Relaxed structures from a DFT study of interstitial Mn in ZnS (F-43m)

They can include metastable forms and reference structures, such as a clean host or a free molecule. Learned potentials proposed many of the starting structures, and made any amorphous part.

A periodic cell (MnS27Zn27, charge +3, atomic moments summing to 3.8 μB), relaxed in r2SCAN with forces of up to 0.11 eV/Å left:
55
Lattice="-8.0852 0 8.0852 0 8.0852 8.0852 -8.0852 8.0852 0" pbc="T T T"
Zn -0.101 0.103 0.104
Zn -2.627 2.633 0.068
Zn -5.401 5.401 0.181
Zn -2.593 0.101 2.596
Zn -0.07 2.633 2.625
Zn -5.384 2.713 2.708
Zn -8.066 5.401 2.716
Zn -2.71 5.382 2.714
Zn -5.401 8.067 2.71
S -4.041 4.025 4.048
S -6.731 6.723 4.054
S -9.427 9.426 4.062
Zn -5.39 0.2 5.393
Zn -8.073 2.714 5.399
Zn -2.702 2.712 5.387
Zn -10.605 5.397 5.382
Zn -5.387 5.386 5.39
Zn -0.179 5.399 5.403
Zn -8.073 8.069 5.382
Zn -2.709 8.069 5.403
Zn -5.389 10.603 5.39
S -6.733 4.029 6.737
S -4.048 6.721 6.736
S -9.412 6.743 6.763
S -12.103 9.448 6.766
S -6.752 9.394 6.755
S -9.446 12.097 6.766
Zn -5.398 2.713 8.077
Zn -8.07 5.379 8.073
Zn -2.711 5.398 8.071
Zn -10.767 8.098 8.097
Zn -5.378 8.07 8.074
Zn -8.088 10.767 8.092
S -9.435 4.05 9.435
S -6.758 6.746 9.416
S -14.803 9.424 9.441
S -9.434 9.427 9.437
S -4.059 9.427 9.433
S -12.103 12.097 9.418
S -9.43 14.787 9.436
S -12.101 6.747 9.454
S -6.76 12.099 9.452
Zn -5.379 5.398 10.603
Zn -8.095 8.099 10.769
Zn -10.776 10.77 10.779
S -9.449 6.749 12.107
S -12.11 9.392 12.112
S -6.761 9.446 12.107
S -14.827 12.103 12.126
S -9.413 12.1 12.108
S -12.114 14.831 12.117
Mn -13.478 13.498 13.476
S -9.434 9.424 14.806
S -12.124 12.106 14.832
S -14.836 14.832 14.84

A periodic cell (MnS27Zn27, charge +1, atomic moments summing to 3.8 μB), relaxed in r2SCAN with forces of up to 0.20 eV/Å left:
55
Lattice="-8.0852 0 8.0852 0 8.0852 8.0852 -8.0852 8.0852 0" pbc="T T T"
Zn -2.665 0.044 2.679
Zn -5.388 2.705 2.698
Zn -2.698 5.385 2.698
Zn -5.398 8.083 2.689
Zn -8.084 10.767 2.685
S -4.042 4.036 4.046
S -6.737 6.721 4.039
S -9.421 9.441 4.052
Zn -8.085 8.079 5.35
Zn -5.415 0.045 5.419
Zn -2.696 2.702 5.389
Zn -5.39 5.386 5.388
Zn -0.004 5.402 5.408
Zn -2.689 8.085 5.397
Zn -10.696 5.559 5.492
Zn -5.532 10.641 5.52
S -6.736 4.025 6.731
S -4.037 6.722 6.734
S -12.122 9.44 6.746
S -9.431 12.119 6.738
S -9.371 6.773 6.802
S -6.791 9.347 6.812
Zn -5.403 2.682 8.085
Zn -8.077 5.334 8.094
Zn -2.678 5.4 8.079
Zn -10.825 8.079 8.085
Zn -5.337 8.07 8.101
Zn -8.084 10.818 8.087
Zn -5.4 13.483 8.083
Zn -8.086 16.167 8.085
S -9.437 4.027 9.439
S -12.131 6.721 9.438
S -6.772 6.76 9.399
S -9.362 9.347 9.379
S -14.824 9.42 9.432
S -4.039 9.444 9.431
S -12.098 12.093 9.432
S -6.737 12.125 9.438
S -9.438 14.823 9.436
Zn -10.656 10.641 10.638
Zn -5.458 5.532 10.707
Zn -8.074 8.071 10.832
Zn -8.095 13.484 10.771
S -9.437 6.722 12.135
S -6.746 9.446 12.131
S -12.129 9.46 12.129
S -9.488 12.117 12.123
Mn -12.158 12.17 12.1
S -14.821 12.094 12.159
S -12.108 14.892 12.152
Zn -8.103 10.776 13.483
S -9.434 9.421 14.827
S -12.138 12.112 14.778
S -14.819 14.821 14.822
Zn -10.773 10.777 16.161

A periodic cell (MnS27Zn27, charge -1, atomic moments summing to 2.2 μB), relaxed in r2SCAN:
55
Lattice="-8.0852 0 8.0852 0 8.0852 8.0852 -8.0852 8.0852 0" pbc="T T T"
Zn -2.688 2.692 0.019
Zn -5.436 5.436 0.059
Zn -2.68 0.019 2.685
Zn -0.016 2.689 2.69
Zn -8.055 5.391 2.674
Zn -5.384 8.066 2.683
S -4.035 4.033 4.041
S -6.733 6.732 4.043
S -9.426 9.425 4.052
Zn -5.333 10.653 5.333
Zn -5.403 0.084 5.403
Zn -8.075 2.699 5.381
Zn -5.386 5.389 5.387
Zn -0.06 5.433 5.434
Zn -8.097 8.07 5.399
Zn -2.684 8.069 5.387
Zn -10.771 10.78 5.392
S -6.735 4.035 6.737
S -9.438 6.68 6.694
S -4.038 6.732 6.737
S -6.713 9.388 6.72
S -12.105 9.439 6.761
S -9.43 12.108 6.757
Zn -8.109 0.062 8.108
Zn -5.381 2.697 8.074
Zn -8.085 5.4 8.09
Zn -2.673 5.393 8.062
Zn -10.749 8.057 8.057
Zn -5.395 8.068 8.104
Zn -8.062 10.752 8.062
S -12.061 12.086 9.349
S -9.427 4.035 9.434
S -6.688 6.678 9.448
S -12.109 6.753 9.44
S -14.809 9.446 9.449
S -9.412 9.403 9.416
S -4.045 9.425 9.433
S -6.752 12.106 9.432
S -9.424 14.823 9.432
Zn -10.773 5.393 10.774
Zn -8.056 8.056 10.752
Zn -10.783 10.786 10.785
Zn -5.389 10.781 10.774
Zn -13.364 13.374 10.757
S -9.44 6.754 12.115
S -12.076 9.334 12.076
S -6.759 9.441 12.108
S -9.346 12.09 12.063
S -15.023 12.183 12.134
S -12.152 14.987 12.141
Mn -13.145 12.99 13.165
Zn -10.746 13.389 13.365
S -9.446 9.449 14.812
S -14.851 14.882 14.851
S -12.132 12.186 15.032

A periodic cell (MnS27Zn27, atomic moments summing to 2.9 μB), relaxed in r2SCAN:
55
Lattice="-8.0852 0 8.0852 0 8.0852 8.0852 -8.0852 8.0852 0" pbc="T T T"
Zn -2.635 2.642 0.03
Zn -5.429 5.406 0.04
Zn -0.026 2.636 2.644
Zn -2.672 0.046 2.667
Zn -5.386 2.709 2.682
Zn -5.382 8.047 2.673
S -4.03 4.034 4.031
S -6.729 6.711 4.027
S -9.416 9.427 4.05
Zn -10.722 5.418 5.336
Zn -5.381 0.097 5.384
Zn -8.085 2.714 5.381
Zn -2.683 2.711 5.388
Zn -5.379 5.386 5.383
Zn -0.038 5.406 5.428
Zn -8.081 8.048 5.371
Zn -2.674 8.05 5.378
Zn -5.393 10.506 5.364
S -6.731 4.04 6.732
S -9.406 6.742 6.729
S -4.024 6.719 6.731
S -6.764 9.338 6.761
S -12.102 9.455 6.752
S -9.426 12.116 6.754
Zn -8.086 0.031 8.085
Zn -5.38 2.716 8.084
Zn -8.075 5.397 8.085
Zn -10.768 8.079 8.078
Zn -5.375 8.053 8.081
Zn -8.068 10.767 8.069
Zn -10.767 13.475 8.081
S -9.414 4.033 9.431
S -12.116 6.736 9.432
S -6.719 6.74 9.422
S -14.795 9.42 9.426
S -9.424 9.423 9.425
S -4.045 9.431 9.412
S -12.093 12.119 9.421
S -6.751 12.117 9.429
S -9.423 14.834 9.422
Zn -5.323 5.414 10.734
Zn -10.768 5.391 10.77
Zn -8.077 8.083 10.768
Zn -10.776 10.776 10.78
Zn -8.083 13.474 10.764
S -14.983 12.27 11.946
S -9.424 6.736 12.118
S -12.081 9.337 12.077
S -6.746 9.455 12.107
S -9.417 12.124 12.1
S -12.119 14.893 12.127
Mn -13.451 12.824 13.482
S -9.426 9.42 14.799
S -14.804 14.879 14.805
S -11.923 12.284 15.005

A periodic cell (MnS27Zn27, charge +2, atomic moments summing to 4.5 μB), relaxed in r2SCAN:
55
Lattice="-8.0852 0 8.0852 0 8.0852 8.0852 -8.0852 8.0852 0" pbc="T T T"
Zn -0.084 0.085 0.084
Zn -2.616 2.618 0.079
Zn -5.394 5.396 0.176
Zn -2.612 0.085 2.612
Zn -0.078 2.616 2.616
Zn -5.384 2.712 2.712
Zn -8.069 5.401 2.711
Zn -2.712 5.384 2.713
Zn -5.401 8.07 2.714
S -4.04 4.034 4.047
S -6.733 6.725 4.053
S -9.433 9.427 4.064
Zn -5.391 0.178 5.392
Zn -8.071 2.713 5.4
Zn -2.708 2.709 5.388
Zn -10.608 5.394 5.389
Zn -5.387 5.386 5.39
Zn -0.173 5.395 5.395
Zn -8.07 8.073 5.381
Zn -2.711 8.069 5.402
Zn -5.39 10.613 5.39
S -6.733 4.039 6.738
S -4.047 6.725 6.737
S -9.41 6.751 6.76
S -12.104 9.443 6.765
S -6.752 9.406 6.758
S -9.448 12.102 6.762
Zn -5.397 2.712 8.073
Zn -8.071 5.38 8.072
Zn -2.708 5.399 8.072
Zn -10.765 8.096 8.098
Zn -5.379 8.072 8.072
Zn -8.091 10.771 8.093
S -9.433 4.056 9.439
S -6.757 6.751 9.414
S -14.8 9.424 9.434
S -9.434 9.433 9.438
S -4.061 9.428 9.436
S -12.106 12.103 9.416
S -9.43 14.797 9.435
S -12.106 6.756 9.455
S -6.757 12.101 9.453
Zn -5.387 5.394 10.61
Zn -8.096 8.097 10.768
Zn -10.775 10.775 10.777
S -9.45 6.754 12.108
S -12.108 9.404 12.113
S -6.761 9.445 12.108
S -14.84 12.102 12.114
S -9.411 12.104 12.11
S -12.11 14.831 12.115
Mn -13.475 13.473 13.478
S -9.431 9.425 14.804
S -12.11 12.102 14.845
S -14.837 14.831 14.843

A periodic cell (MnS27Zn27, charge +1, atomic moments summing to 3.7 μB), relaxed in r2SCAN:
55
Lattice="-8.0852 0 8.0852 0 8.0852 8.0852 -8.0852 8.0852 0" pbc="T T T"
Zn -8.091 8.075 0.037
Zn -2.711 2.696 0.063
Zn -5.372 2.699 2.72
Zn -2.724 5.258 2.708
Zn -10.789 8.072 2.728
Zn -5.561 8.131 2.689
Zn -8.125 10.779 2.74
S -4.057 4.029 4.083
S -6.755 6.721 4.067
S -9.443 9.41 4.074
Zn -8.078 2.738 5.442
Zn -5.384 5.411 5.414
Zn -13.479 8.073 5.432
Zn -8.107 8.066 5.41
Zn -10.775 10.782 5.392
Zn -5.431 10.767 5.446
Zn -8.025 13.376 5.491
Zn -2.656 8.127 5.602
S -12.166 9.495 6.725
S -6.744 4.09 6.774
S -9.447 6.717 6.764
S -4.041 6.722 6.79
S -6.742 9.381 6.77
S -9.449 12.091 6.789
Zn -10.83 8.124 7.952
Zn -5.409 2.742 8.105
Zn -8.101 5.411 8.138
Zn -5.387 8.069 8.139
Zn -8.065 10.767 8.081
Zn -5.457 13.368 8.052
Zn -10.779 13.47 8.136
S -12.319 6.861 9.286
S -14.877 9.494 9.432
S -9.434 4.028 9.462
S -6.732 6.722 9.486
S -9.445 9.367 9.482
S -4.047 9.416 9.473
S -12.131 12.118 9.476
S -6.762 12.086 9.47
S -9.433 14.811 9.467
Mn -10.766 7.658 10.819
Zn -10.781 10.823 10.819
Zn -13.47 13.47 10.829
Zn -8.102 13.465 10.804
Zn -7.916 8.128 10.875
S -12.116 9.368 12.156
S -6.684 9.495 12.209
S -14.817 12.088 12.153
S -9.438 12.119 12.166
S -12.136 14.813 12.17
S -9.245 6.872 12.36
Zn -10.797 13.467 13.498
S -12.126 12.081 14.837
S -9.401 9.493 14.914
S -14.827 14.808 14.865

A periodic cell (MnS27Zn27, atomic moments summing to 2.9 μB), relaxed in r2SCAN:
55
Lattice="-8.0852 0 8.0852 0 8.0852 8.0852 -8.0852 8.0852 0" pbc="T T T"
Zn -8.088 5.339 2.748
Zn -10.739 8.079 2.691
Zn -5.352 2.64 2.752
Zn -5.413 8.062 2.765
S -4.011 4.052 4.029
S -9.382 9.417 4.042
S -6.737 6.694 4.074
Zn -2.558 2.803 5.313
Zn -13.308 8.046 5.316
Zn -8.043 2.646 5.412
Zn -10.758 5.381 5.413
Zn -5.358 5.377 5.402
Zn -8.03 8.083 5.393
Zn -2.675 8.072 5.408
S -6.747 4.053 6.736
S -9.335 6.691 6.698
S -6.7 9.422 6.748
S -12.082 9.753 6.708
S -4.015 6.714 6.756
S -9.364 12.14 6.763
Mn -13.017 7.968 7.708
Zn -10.641 8.084 7.963
Zn -10.748 2.684 8.096
Zn -5.385 2.828 8.123
Zn -8.046 5.396 8.098
Zn -5.358 8.081 8.095
Zn -8.085 10.731 8.098
Zn -10.749 13.468 8.097
Zn -8.119 16.139 8.145
Zn -5.439 13.286 8.182
S -9.397 4.036 9.434
S -6.703 6.727 9.444
S -14.791 9.433 9.437
S -9.417 9.374 9.44
S -4.005 9.415 9.447
S -12.249 6.62 9.536
S -6.776 12 9.526
S -12.079 12.138 9.481
S -9.417 14.775 9.485
Zn -10.726 5.387 10.788
Zn -8.047 8.08 10.79
Zn -10.758 10.738 10.782
Zn -16.143 10.802 10.799
Zn -13.45 13.474 10.78
S -9.399 6.731 12.142
S -12.11 9.401 12.145
S -14.782 12.124 12.144
S -12.044 14.763 12.072
S -6.689 9.361 12.172
S -9.424 12.056 12.168
Zn -13.439 10.774 13.485
Zn -16.132 13.478 13.472
S -12.107 12.106 14.849
S -9.408 9.398 14.852
S -14.868 14.722 14.979

A periodic cell (MnS27Zn27, charge -1, atomic moments summing to 2.2 μB), relaxed in r2SCAN:
55
Lattice="-8.0852 0 8.0852 0 8.0852 8.0852 -8.0852 8.0852 0" pbc="T T T"
Zn -8.082 8.092 0.032
Zn -2.688 5.203 2.73
Zn -8.078 5.405 2.732
Zn -10.789 8.09 2.734
Zn -8.092 10.766 2.737
Zn -5.444 8.121 2.783
S -4.067 3.966 4.107
S -6.746 6.73 4.108
S -9.438 9.424 4.089
Zn -10.772 5.415 5.424
Zn -5.399 5.367 5.427
Zn -13.488 8.114 5.44
Zn -8.073 8.097 5.42
Zn -5.417 10.845 5.433
Zn -8.077 13.469 5.448
Zn -2.76 8.13 5.479
Zn -10.794 10.744 5.466
S -9.387 6.724 6.723
S -6.75 4.01 6.776
S -4.073 6.725 6.779
S -12.098 9.381 6.814
S -6.735 9.453 6.773
S -9.445 12.126 6.768
Zn -8.112 5.399 8.139
Zn -5.388 8.089 8.106
Zn -13.474 10.753 8.113
Zn -8.07 10.826 8.111
Zn -2.712 10.764 8.115
Zn -10.784 13.482 8.11
Zn -5.418 13.46 8.102
Zn -10.686 8.009 8.152
S -9.404 3.948 9.43
S -6.695 6.723 9.422
S -12.352 6.796 9.448
S -12.161 12.149 9.449
S -14.848 9.446 9.476
S -4.057 9.425 9.47
S -9.45 9.606 9.47
S -6.731 12.128 9.487
S -9.439 14.823 9.471
Mn -10.542 7.524 10.576
Zn -8.122 8.023 10.713
Zn -5.391 5.415 10.805
Zn -5.43 10.746 10.834
Zn -10.793 10.876 10.817
S -6.779 9.381 12.134
S -14.843 12.15 12.149
S -12.152 9.503 12.178
S -9.422 12.152 12.183
S -12.137 14.827 12.173
S -9.422 6.81 12.388
Zn -8.091 10.756 13.494
S -9.44 9.444 14.881
S -12.123 12.143 14.864
S -14.825 14.82 14.86

A periodic cell (MnS27Zn27, atomic moments summing to 2.9 μB), relaxed in r2SCAN with forces of up to 0.12 eV/Å left:
55
Lattice="-8.0852 0 8.0852 0 8.0852 8.0852 -8.0852 8.0852 0" pbc="T T T"
Zn -8.113 8.028 0.124
Zn -2.7 0.022 2.706
Zn -5.392 2.715 2.686
Zn -8.082 5.408 2.707
Zn -2.695 5.418 2.744
Zn -0.085 2.826 2.815
Zn -5.503 8.141 2.878
S -4.064 4.067 4.048
S -6.799 6.728 4.129
S -9.449 9.445 4.078
Zn -8.087 2.684 5.415
Zn -2.702 2.748 5.388
Zn -5.387 5.43 5.41
Zn -8.112 8.108 5.443
Zn -2.684 8.111 5.428
Zn -5.395 10.773 5.398
S -6.751 4.087 6.705
S -9.431 6.718 6.729
S -12.15 9.464 6.731
S -9.428 12.148 6.747
S -4.038 6.753 6.758
S -6.747 9.444 6.761
Zn -10.757 8.088 8.041
Zn -5.353 13.329 8.019
Zn -10.728 2.675 8.097
Zn -5.372 2.846 8.074
Zn -8.088 5.399 8.095
Zn -2.701 5.407 8.091
Zn -5.389 8.103 8.1
Zn -8.106 10.784 8.099
Mn -13.741 8.04 8.617
S -12.041 6.603 9.285
S -6.737 6.74 9.44
S -9.454 9.42 9.43
S -4.033 9.444 9.441
S -14.942 9.761 9.39
S -6.752 12.127 9.431
S -9.463 4.085 9.453
S -12.097 12.16 9.459
S -9.485 14.792 9.482
Zn -5.391 5.407 10.789
Zn -8.089 8.097 10.774
Zn -10.792 10.773 10.789
S -9.433 6.766 12.146
S -6.744 9.45 12.11
S -9.415 12.092 12.126
S -12.099 14.814 12.118
S -12.117 9.433 12.168
S -14.81 12.168 12.182
Zn -5.366 8.106 13.395
Zn -8.094 5.434 13.495
Zn -10.757 13.461 13.453
S -12.063 12.053 14.781
S -14.711 14.812 14.769
S -9.386 9.382 14.863

A periodic cell (MnS27Zn27, charge -1, atomic moments summing to 2.2 μB), relaxed in r2SCAN:
55
Lattice="-8.0852 0 8.0852 0 8.0852 8.0852 -8.0852 8.0852 0" pbc="T T T"
Zn -5.441 5.421 0.035
Zn -2.664 0.051 2.675
Zn -5.385 2.706 2.679
Zn -0.008 2.666 2.665
Zn -8.075 5.395 2.679
S -4.031 4.041 4.039
S -6.73 6.726 4.034
S -9.41 9.433 4.056
Zn -5.384 0.104 5.387
Zn -8.082 2.723 5.369
Zn -5.385 5.392 5.39
Zn -8.112 8.041 5.396
Zn -5.374 10.569 5.373
Zn -10.754 10.796 5.391
Zn -8.103 13.498 5.435
S -6.736 4.042 6.74
S -9.461 6.679 6.696
S -4.027 6.728 6.737
S -6.753 9.344 6.754
S -12.092 9.455 6.759
S -9.42 12.121 6.762
Zn -8.087 0.06 8.086
Zn -10.754 2.681 8.093
Zn -5.366 2.722 8.081
Zn -8.086 5.412 8.088
Zn -5.391 8.047 8.114
Zn -10.756 8.058 8.066
Zn -8.067 10.759 8.072
Zn -10.755 13.481 8.076
S -9.416 4.028 9.423
S -12.113 6.736 9.437
S -14.791 9.442 9.432
S -9.42 9.409 9.424
S -4.043 9.433 9.418
S -12.069 12.115 9.383
S -6.758 12.119 9.435
S -9.414 14.844 9.422
S -6.693 6.684 9.458
Zn -10.757 5.39 10.769
Zn -13.462 8.059 10.76
Zn -8.063 8.059 10.757
Zn -10.787 10.785 10.788
Zn -13.366 13.417 10.806
S -9.426 6.741 12.123
S -12.076 9.329 12.079
S -6.757 9.454 12.101
S -9.385 12.116 12.075
S -15.026 12.185 12.076
S -12.129 15.001 12.12
Mn -13.24 12.89 13.233
Zn -10.816 13.418 13.365
Zn -10.757 8.061 13.466
S -9.431 9.447 14.799
S -14.825 14.892 14.828
S -12.102 12.186 15.03

A periodic cell (MnS64Zn64, charge +1, atomic moments summing to 3.7 μB), relaxed in r2SCAN:
129
Lattice="-10.7802 0 10.7802 0 10.7802 10.7802 -10.7802 10.7802 0" pbc="T T T"
Zn -5.394 2.73 2.69
Zn -5.414 8.096 2.687
Zn -10.776 13.468 2.692
S -4.043 4.078 4.03
S -6.75 6.745 4.031
S -9.441 9.442 4.032
S -12.142 12.154 4.025
Zn -10.776 10.827 5.342
Zn -5.402 0.023 5.379
Zn -8.091 2.731 5.387
Zn -2.706 2.722 5.374
Zn -5.396 5.413 5.385
Zn -8.094 8.096 5.368
Zn -2.697 8.09 5.402
Zn -5.394 10.782 5.388
Zn -8.082 13.469 5.394
Zn -10.778 16.169 5.4
S -6.75 4.078 6.738
S -9.443 6.739 6.716
S -4.041 6.741 6.741
S -6.74 9.419 6.732
S -12.169 9.512 6.662
S -9.435 12.123 6.741
S -14.842 12.164 6.719
S -12.128 14.824 6.735
Zn -10.834 8.138 7.896
Zn -8.063 10.784 8.05
Zn -5.406 2.722 8.075
Zn -8.1 5.413 8.088
Zn -2.694 5.392 8.087
Zn -5.379 8.09 8.085
Zn -13.501 10.82 8.06
Zn -2.7 10.783 8.082
Zn -10.782 13.484 8.081
Zn -5.409 13.469 8.073
S -12.323 6.892 9.239
S -9.419 4.016 9.412
S -6.728 6.737 9.435
S -9.452 9.377 9.447
S -4.043 9.438 9.43
S -14.899 9.512 9.392
S -12.137 12.13 9.424
S -6.755 12.12 9.427
S -17.536 12.154 9.419
S -14.825 14.824 9.432
S -9.439 14.829 9.423
S -12.132 17.522 9.429
Zn -13.666 8.139 10.728
Zn -10.794 5.224 10.766
Mn -10.78 7.629 10.782
Zn -7.901 8.136 10.829
Zn -2.697 8.089 10.778
Zn -16.219 10.827 10.784
Zn -10.785 10.836 10.777
Zn -5.353 10.826 10.766
Zn -18.869 13.468 10.785
Zn -13.481 13.484 10.779
Zn -8.094 13.488 10.767
Zn -16.16 16.169 10.783
Zn -10.786 16.177 10.775
Zn -5.418 16.18 10.762
S -12.15 4.016 12.141
S -14.846 6.74 12.118
S -17.53 9.442 12.12
S -12.117 9.379 12.11
S -20.216 12.129 12.125
S -14.821 12.124 12.126
S -9.435 12.133 12.127
S -4.04 12.158 12.132
S -17.509 14.809 12.121
S -12.138 14.829 12.122
S -6.752 14.832 12.114
S -14.83 17.523 12.126
S -9.444 17.531 12.117
S -12.137 20.223 12.12
S -6.673 9.513 12.158
S -9.239 6.9 12.323
Zn -13.473 5.414 13.46
Zn -18.869 10.785 13.473
Zn -13.515 10.787 13.5
Zn -8.074 10.821 13.487
Zn -2.701 10.792 13.464
Zn -16.167 13.47 13.479
Zn -10.794 13.488 13.467
Zn -18.793 16.089 13.549
Zn -13.483 16.176 13.471
Zn -8.102 16.184 13.459
Zn -16.161 18.87 13.482
Zn -10.791 18.878 13.463
Zn -10.736 8.139 13.658
S -12.128 6.738 14.833
S -14.83 9.419 14.822
S -17.52 12.125 14.822
S -12.136 12.12 14.807
S -6.736 12.168 14.825
S -20.22 14.809 14.833
S -14.828 14.824 14.817
S -9.448 14.832 14.809
S -17.507 17.526 14.834
S -12.142 17.531 14.814
S -14.835 20.235 14.814
S -9.405 9.514 14.888
Zn -10.799 16.18 16.144
Zn -13.501 18.879 16.142
Zn -10.795 10.827 16.209
Zn -13.49 13.47 16.154
Zn -16.176 16.168 16.165
Zn -18.86 18.87 16.179
S -12.131 9.438 17.518
S -14.83 12.125 17.512
S -9.429 12.158 17.521
S -17.524 14.824 17.513
S -12.132 14.811 17.495
S -20.216 17.523 17.511
S -14.848 17.532 17.494
S -17.528 20.235 17.505
Zn -13.562 16.092 18.779
Zn -16.2 18.88 18.84
Zn -10.783 8.089 18.864
Zn -8.097 10.793 18.859
Zn -10.794 13.472 18.859
Zn -18.871 16.176 18.858
S -12.135 12.132 20.207
S -14.847 14.811 20.21
S -17.528 17.531 20.198
S -20.221 20.224 20.204
Zn -13.482 13.472 21.547
Zn -18.878 18.878 21.549
Zn -10.785 10.786 21.556

A periodic cell (MnS64Zn64, atomic moments summing to 2.9 μB), relaxed in r2SCAN:
129
Lattice="-10.7802 0 10.7802 0 10.7802 10.7802 -10.7802 10.7802 0" pbc="T T T"
Zn -2.692 2.696 0.004
Zn -5.335 5.327 0.052
Zn -8.126 8.111 0.064
Zn -2.696 0.003 2.692
Zn -5.387 2.697 2.696
Zn -0.006 2.696 2.69
Zn -8.091 5.392 2.698
Zn -8.088 10.783 2.698
S -4.039 4.045 4.037
S -6.74 6.734 4.038
S -9.436 9.431 4.038
S -12.128 12.126 4.041
Zn -0.052 5.324 5.336
Zn -5.378 0.047 5.372
Zn -8.088 2.708 5.38
Zn -2.699 2.696 5.382
Zn -10.784 5.398 5.386
Zn -5.39 5.393 5.385
Zn -8.087 8.085 5.386
Zn -2.694 8.087 5.392
Zn -10.787 10.769 5.383
Zn -8.092 13.416 5.356
S -6.737 4.044 6.734
S -9.433 6.736 6.736
S -4.041 6.732 6.737
S -12.132 9.43 6.734
S -6.735 9.427 6.733
S -14.814 12.139 6.74
S -9.438 12.102 6.729
S -12.134 14.807 6.746
Zn -16.102 8.117 8.043
Zn -8.087 0.092 8.083
Zn -10.79 2.708 8.082
Zn -5.385 2.707 8.085
Zn -13.471 5.393 8.079
Zn -8.086 5.391 8.084
Zn -2.699 5.392 8.088
Zn -10.782 8.086 8.082
Zn -5.389 8.084 8.084
Zn -0.071 8.111 8.119
Zn -13.471 10.784 8.081
Zn -8.085 10.768 8.083
Zn -2.703 10.785 8.084
Zn -10.811 13.415 8.073
Zn -5.365 13.419 8.087
Zn -8.093 15.853 8.074
S -9.436 4.044 9.433
S -12.13 6.736 9.428
S -6.737 6.735 9.432
S -9.435 9.428 9.434
S -4.043 9.431 9.431
S -14.796 9.463 9.431
S -12.141 12.108 9.438
S -6.734 12.104 9.435
S -17.504 12.151 9.446
S -14.82 14.823 9.436
S -9.486 14.696 9.475
S -12.145 17.511 9.452
Zn -10.795 0.043 10.789
Zn -8.085 2.706 10.785
Zn -10.784 5.394 10.779
Zn -5.389 5.393 10.781
Zn -13.478 8.09 10.774
Zn -8.086 8.084 10.781
Zn -2.704 8.088 10.787
Zn -16.168 10.779 10.782
Zn -10.786 10.773 10.782
Zn -5.386 10.771 10.784
Zn -8.082 13.419 10.802
Zn -13.474 13.473 10.781
Zn -10.771 16.162 10.767
S -12.131 4.046 12.13
S -14.809 6.74 12.141
S -9.433 6.733 12.129
S -12.13 9.427 12.13
S -6.738 9.431 12.127
S -20.209 12.137 12.136
S -14.82 12.129 12.129
S -9.443 12.108 12.137
S -4.044 12.128 12.126
S -17.513 14.822 12.13
S -12.129 14.819 12.127
S -6.75 14.806 12.131
S -14.82 17.517 12.13
S -9.454 17.508 12.14
S -12.125 20.219 12.121
S -17.519 9.461 12.15
Zn -13.474 5.4 13.476
Zn -8.081 5.392 13.47
Zn -16.176 8.09 13.471
Zn -10.776 8.089 13.477
Zn -5.383 8.088 13.466
Zn -13.475 10.783 13.474
Zn -8.086 10.785 13.466
Zn -16.168 13.473 13.475
Zn -10.783 13.474 13.473
Zn -13.475 16.167 13.475
Zn -10.789 18.867 13.478
S -12.135 6.737 14.813
S -14.818 9.427 14.818
S -9.432 9.46 14.797
S -17.511 12.107 14.807
S -12.129 12.129 14.82
S -6.743 12.139 14.81
S -20.203 14.806 14.815
S -14.822 14.819 14.82
S -9.441 14.825 14.82
S -17.497 17.511 14.805
S -12.132 17.52 14.817
S -14.827 20.22 14.824
Zn -8.044 8.112 16.105
Zn -16.167 10.772 16.162
Zn -10.782 10.78 16.166
Zn -13.476 13.474 16.166
Zn -16.18 16.164 16.178
Zn -13.472 18.867 16.159
S -20.398 17.671 17.333
S -12.155 9.461 17.514
S -14.812 12.107 17.506
S -9.448 12.154 17.501
S -17.471 14.696 17.463
S -12.13 14.825 17.51
S -14.808 17.51 17.496
S -17.527 20.271 17.524
Mn -18.86 18.186 18.872
S -12.139 12.137 20.206
S -14.817 14.805 20.199
S -20.206 20.266 20.199
S -17.322 17.685 20.403
